DFT results

Pb_{Ga} in B2 CoGa (space group #221) (sublattice concentration 1/16) was studied in GGA-PBEsol, where its density of states N(E) averaged over approximately EF ± 0.4 eV equals 0.616 states/eV per atom, its spin polarisation near the Fermi level equals 11.51 %, its total magnetic moment per cell equals 3.011 μ_B and its maximum site-projected spin moment equals 0.243 μ_B.

HfTaS2Te2 (space group P3m1) was studied in LDA, where its density of states N(E) averaged over approximately EF ± 0.4 eV equals 0.461 states/eV per atom.

Within HSE03, Na_{Ca} in trigonal CaYNi2As2 (space group #164) (sublattice concentration 1/4) is found to have a density of states N(E) averaged over approximately EF ± 0.4 eV of 0.328 states/eV per atom.

orthorhombic La3Ag2 (space group #69) was studied in LDA, where its density of states N(E) averaged over approximately EF ± 0.4 eV equals 1.246 states/eV per atom.

Sn_{Ga}^{0} in hexagonal Zr4GaSnC2 (space group #187) (supercell size: 32 atoms) was studied in GGA-PBEsol, where its density of states N(E) averaged over approximately EF ± 0.4 eV equals 0.321 states/eV per atom.

A neutral Ga vacancy (site 3 of 3) in Y4Ga3Al (space group Pmm2) (32-atom cell) was studied in r²SCAN, where its density of states N(E) averaged over approximately EF ± 0.4 eV equals 0.782 states/eV per atom.

Y_{Zr} in C15 ZrCo2 (sublattice concentration 1/8) was studied in GGA-PBEsol, where its density of states N(E) averaged over approximately EF ± 0.4 eV equals 1.248 states/eV per atom.

Within vdW-DF2, Ni_{Rh} in hexagonal BaRh3B2 (space group #191) (sublattice concentration 1/18) is found to have a density of states N(E) averaged over approximately EF ± 0.4 eV of 0.357 states/eV per atom.

In_{Sr}^{0} (13-fold site) in monoclinic Sr6AgIn (space group #12) (supercell size: 32 atoms) was studied in vdW-DF3-opt1, where its density of states N(E) averaged over approximately EF ± 0.4 eV equals 0.986 states/eV per atom.

Within r2SCAN+SOC, Si_{Pd}^{0} in orthorhombic La2PdSi3 (space group #69) (supercell size: 24 atoms) is found to have a density of states N(E) averaged over approximately EF ± 0.4 eV of 0.368 states/eV per atom.

rhombohedral Zr4P3S (space group #166) was studied in GGA-PBEsol, where its density of states N(E) averaged over approximately EF ± 0.4 eV equals 0.455 states/eV per atom.

Within HSE, V_{C}^{0} (7-fold site) in orthorhombic Y2FeC4 (space group #72) (supercell size: 28 atoms) is found to have a density of states N(E) averaged over approximately EF ± 0.4 eV of 0.248 states/eV per atom.

Within GAM, Sn substituting for In (9-fold site) in AgIn5 (space group I4/mcm) (1 in 20) is found to have a density of states N(E) averaged over approximately EF ± 0.4 eV of 0.419 states/eV per atom.

Within MS0, SrCaMg2Hg4Al4 (space group C2/m) is found to have a density of states N(E) averaged over approximately EF ± 0.4 eV of 0.367 states/eV per atom.

Within r²SCAN, SrMg2Zn2 (space group I4/mmm) is found to have a density of states N(E) averaged over approximately EF ± 0.4 eV of 0.564 states/eV per atom.

Ag_{Au} in tetragonal AuGeAs2 (space group #122) (sublattice concentration 1/8) was studied in r2SCAN+SOC, where its density of states N(E) averaged over approximately EF ± 0.4 eV equals 0.407 states/eV per atom.

Within SG4, Al_{Mg} in orthorhombic MgYCu (space group #57) (sublattice concentration 1/8) is found to have a density of states N(E) averaged over approximately EF ± 0.4 eV of 0.696 states/eV per atom.

orthorhombic Fe3O4 (space group #38) was studied in HSE, where its density of states N(E) averaged over approximately EF ± 0.4 eV equals 0.148 states/eV per atom and its maximum site-projected spin moment equals 3.970 μ_B. In experiments on Fe3O4 (Fd-3m), the ordered moment is 3.6 μB (single crystal, for Fe, 298 K, B (octahedral) site, possibly 1.2% Ti, room temperature uncertain).

Within HSE, S_{C} in hexagonal V4ZnGeC2 (space group #187) (sublattice concentration 1/8) is found to have a density of states N(E) averaged over approximately EF ± 0.4 eV of 0.397 states/eV per atom.

monoclinic CoPd (space group #11) was studied in GGA-PBEsol, where its density of states N(E) averaged over approximately EF ± 0.4 eV equals 1.068 states/eV per atom, its spin polarisation near the Fermi level equals -72.26 % and its maximum site-projected spin moment equals 1.893 μ_B. In the lab, Co0.5Pd0.5 (alloy, Fm-3m) shows an ordered moment of 1.97 μB (for Co, magnetic diffuse neutron scattering).

Within HSE, V_{Ag}^{0} in tetragonal WPd2Ag (space group #123) (supercell size: 32 atoms) is found to have a density of states N(E) averaged over approximately EF ± 0.4 eV of 0.440 states/eV per atom.

Within GGA-PBEsol, a neutral V vacancy (4-fold site) in MgV4O10 (space group P-1) (30-atom cell) is found to have a density of states N(E) averaged over approximately EF ± 0.4 eV of 0.024 states/eV per atom, a spin polarisation near the Fermi level of -17.38 %, a total magnetic moment per cell of 1 μ_B and a maximum site-projected spin moment of 0.517 μ_B.

Sr_{Pt}^{0} in tetragonal Sr2CoPtN (space group #123) (supercell size: 30 atoms) was studied in r²SCAN, where its density of states N(E) averaged over approximately EF ± 0.4 eV equals 0.403 states/eV per atom.

Within LDA, rhombohedral WB2 (space group #166) is found to have a density of states N(E) averaged over approximately EF ± 0.4 eV of 0.278 states/eV per atom.

Within r²SCAN, a neutral Cu vacancy in MgCu2Zn4 (space group I4/mmm) (28-atom cell) is found to have a density of states N(E) averaged over approximately EF ± 0.4 eV of 0.294 states/eV per atom.

Within r2SCAN+SOC, a vanadium dopant on a tantalum site (site 2 of 2) in rhombohedral Ta4TiC5 (space group #166) (sublattice concentration 1/16) is found to have a density of states N(E) averaged over approximately EF ± 0.4 eV of 0.313 states/eV per atom.

Within HSE, Bi substituting for Si in La2InSi2 (space group P4/mbm) (1 in 12) is found to have a density of states N(E) averaged over approximately EF ± 0.4 eV of 0.367 states/eV per atom.

V_{Ag}^{0} in rhombohedral Ca2Pd3Ag (space group #166) (supercell size: 24 atoms) was studied in r²SCAN, where its density of states N(E) averaged over approximately EF ± 0.4 eV equals 0.410 states/eV per atom.

Zr_{Ag}^{0} in hexagonal ZrAgCu (space group #187) (supercell size: 36 atoms) was studied in HISS, where its density of states N(E) averaged over approximately EF ± 0.4 eV equals 0.567 states/eV per atom.

Within LDA, O_{i}^{0} in rhombohedral Ca2RhPt3 (space group #166) (supercell size: 24 atoms) is found to have a density of states N(E) averaged over approximately EF ± 0.4 eV of 0.529 states/eV per atom.

Sr2Ag2PBi (space group P3m1) was studied in r2SCAN+SOC, where its density of states N(E) averaged over approximately EF ± 0.4 eV equals 0.107 states/eV per atom.

A neutral Nb-on-Ta antisite (site 4 of 4) in Ta8Nb5 (space group P-1) (26-atom cell) was studied in AM05, where its density of states N(E) averaged over approximately EF ± 0.4 eV equals 1.317 states/eV per atom.